Calculations on PbHg₄S₅ (Imm2, No. 44) with DFT-LDA (remark: without LO-TO splitting) yield a highest-frequency Γ mode without LO–TO splitting of 316 1/cm.

With rigid-ion Morse (force field), we obtain for ordered Sn₀.₂₅Si₀.₇₅O₂ (R3m, No. 160) (remark: without LO-TO splitting) a highest-frequency Γ mode without LO–TO splitting of 1134 1/cm.

Calculations on CdTe with PBE+D3(BJ) (remark: without LO-TO splitting) yield a highest-frequency Γ mode without LO–TO splitting of 147 1/cm. Experimentally, it has a highest zone-centre phonon of 141 cm⁻¹ (Raman scattering).

With MACE-MPA-0 (machine-learned potential), we obtain for PdCoSi₂ (P2₁/m, No. 11) (remark: without LO-TO splitting) a highest-frequency Γ mode without LO–TO splitting of 353 1/cm.